- Ti3ScS6 in P1, triclinic: PBE volume 19 Å³ per atom
- In4Ba5Te4S7 in Imm2, orthorhombic: r²SCAN volume 32 Å³ per atom [expt.: volume 31.43 Å³/atom (293 K, diffraction)]
- TaSr3NaAs4 in C2, monoclinic: PBE volume 30 Å³ per atom
- TlAlF4 in I4/mcm: r²SCAN volume 14 Å³ per atom [expt.: volume 14.11 Å³/atom (diffraction)]
- magnesium metagermanate ilmenite: HSE06 volume 10 Å³ per atom [expt.: volume 9.67 Å³/atom (diffraction)]
- potassium azide in R-3m, rhombohedral: r²SCAN volume 17 Å³ per atom [expt.: KN3 (I4/mcm): volume 16.62 Å³/atom (diffraction)]
- Al2MgSiAs4 in I-4, tetragonal: r²SCAN volume 23 Å³ per atom
- Bi2PtI in Pmma, orthorhombic: r²SCAN volume 30 Å³ per atom